Ruddlesden-Popper SnBa<sub>2</sub>O<sub>4</sub> (ε_[001] = +0.8%, uniaxial) was studied in DFT-PBEsol, where its volume equals 16.3 Å³/atom. In experiments on unstrained SnBa2O4 (I4/mmm), the volume is 16.17 Å³/atom (diffraction).
AlTi<sub>2</sub>B<sub>6</sub> (space group R-3m, No. 166) was studied in DFT (LDA), where its bulk modulus equals 256 GPa.
Within revPBE+D3(BJ), sphalerite (ZnS) is found to have a hole mass (harmonic mean over directions) of 0.377 m_e. Measurements on it find a hole mass of 0.59 m_e (zincblende, 300 K).
vacancy-ordered double perovskite WCs<sub>2</sub>Cl<sub>6</sub> (space group Fm-3m, No. 225) was studied in DFT-PBEsol, where its density of states within about 0.2 eV of the Fermi level equals 1.299 states/eV per atom, its shear modulus (Hill average) equals 6.35 GPa, its Young's modulus (Hill average) equals 16.25 GPa, its elastic constant C11 equals 18.85 GPa, its elastic constant C12 equals 9.08 GPa and its elastic constant C44 equals 7.56 GPa.
Within DFT-PBEsol, YAlN2 (space group P3m1) is found to have a bulk modulus of 138 GPa.
Within DFT-PBEsol, GaBAs<sub>2</sub> (space group P-4m2, No. 115) (under biaxial strain of -2.4% in the (001) plane) is found to have an elastic constant C44 of 81.27 GPa, an energy relative to the unstrained cell of 13.07 meV/atom, a mean in-plane stress, positive in tension of -4.755 GPa, a Poisson's ratio (Hill average) of 0.242, a longitudinal speed of sound in a polycrystal of 6.046 km/s and a transverse speed of sound in a polycrystal of 3.525 km/s.
AlZrCSi (space group P4/mmm) was studied in DFT-PBEsol, where its bulk modulus equals 125 GPa.
Within PET-MAD-S 1.6 (machine-learned potential), ordered Hg<sub>0.5</sub>Mg<sub>0.5</sub>S (space group P3m1, No. 156) is found to have a lowest optical phonon at the zone centre (negative if imaginary) of 49.56 cm⁻¹.
In (space group I4/mmm, No. 139) (1.5 GPa) was studied in DFT-r2SCAN (remark: doubtful), where its volume equals 25.3 Å³/atom. In experiments on In (I4/mmm) at ambient pressure, the volume is 26.02 Å³/atom (diffraction).
Within DFT-PBE, Mo2SbP (space group P-6m2) (on the lattice of Mo2AsP) is found to have a calculated band gap of 0.00 eV.
Within DFT-PBEsol, NbZr<sub>2</sub>CN<sub>2</sub> (space group P3m1, No. 156) is found to have a density of 7.533 g/cm³, a mean distance to the nearest neighbour of 2.245 Å, a lattice constant a of 3.205 Å, a lattice constant c of 7.816 Å and a mean distance from the Zr site to its 6 nearest neighbours of 2.276 Å.
Within DFT-r2SCAN, Ta<sub>2</sub>ZrC<sub>3</sub> (space group I4/mmm, No. 139) is found to have a density of states within about 0.2 eV of the Fermi level of 0.285 states/eV per atom, a Drude plasma energy (mean over directions) of 6.838 eV, a Drude plasma energy (in the basal plane) of 6.729 eV, a Drude plasma energy (along c) of 7.051 eV, a resistivity times mean free path, ρλ (mean over directions) of 9.139 10⁻¹⁶ Ω m² and a resistivity times mean free path, ρλ (in the basal plane) of 9.363 10⁻¹⁶ Ω m².
SnPbS<sub>2</sub> (space group R-3m, No. 166) was studied in DFT-PBE, where its volume equals 26.1 Å³/atom.
AgAuSn2 (space group P-3m1) was studied in DFT-r2SCAN, where its elastic constant C13 equals 47.41 GPa, its elastic constant C33 equals 123.7 GPa, its elastic constant C44 equals 25.72 GPa, its Drude plasma energy (mean over directions) equals 7.129 eV, its Drude plasma energy (in the basal plane) equals 7.609 eV and its Drude plasma energy (along c) equals 6.055 eV.
CuAu-ordered Ga<sub>0.5</sub>Al<sub>0.5</sub>As (ε_[001] = +1.6%, uniaxial) was studied in DFT-r2SCAN, where its hole mass (harmonic mean over directions) equals 0.188 m_e, its energy relative to the unstrained cell equals 1.386 meV/atom and its uniaxial stress, positive in tension equals 1.316 GPa.
alpha-Sn was studied in PET-OMat-S (machine-learned potential), where its volume equals 36.8 Å³/atom. As measured, Sn (Fd-3m) has a volume of 34.19 Å³/atom (diffraction).
nickeline (NiAs) (under biaxial strain of +1% in the (0001) plane) was studied in PET-OMat-S (machine-learned potential), where its energy relative to the unstrained cell equals 1.798 meV/atom and its mean in-plane stress, positive in tension equals 1.932 GPa.
ordered Ta<sub>1.5</sub>Nb<sub>0.5</sub>C (space group P3m1, No. 156) was studied in PET-MAD-S 1.6 (machine-learned potential), where its formation energy equals -0.70 eV/atom.
Within optB88-vdW, ordered Ga<sub>0.5</sub>Sc<sub>0.5</sub>N (space group P3m1, No. 156) (constrained to the GaAlN<sub>2</sub> lattice) is found to have a calculated smallest direct gap of 3.124 eV.
TiZrVC2 (space group R3m) was studied in PET-OMat-S (machine-learned potential), where its bulk modulus equals 165 GPa.
zinc-blende BeS (space group F-43m, No. 216) (uniaxially strained by +3% along [111], zero transverse strain) was studied in DFT-PBE, where its lowest optical phonon at the zone centre (negative if imaginary) equals 514.1 cm⁻¹.
Within DFT-r2SCAN, ordered Mg<sub>0.5</sub>Zn<sub>0.5</sub>O (space group R3m, No. 160) is found to have a formation energy of -2.28 eV/atom.
AuK<sub>3</sub>O (space group Pm-3m, No. 221) (4.5 GPa) was studied in DFT-PBE, where its calculated smallest direct gap equals 0.464 eV.
AgCs<sub>2</sub>SbCl<sub>6</sub> double perovskite was studied in DFT-r2SCAN, where its lattice constant a equals 10.69 Å, its density equals 3.846 g/cm³ and its mean distance to the nearest neighbour equals 2.881 Å. When AgCs2SbCl6 (Fm-3m) is measured, a = 10.701 Å (powder X-ray diffraction).